Benchmark for LaMgB5O10 (P21/c)

Volume. In the lab it is 9.40 Å³/atom (diffraction). Calculations give 9.35 Å³/atom with r2SCAN.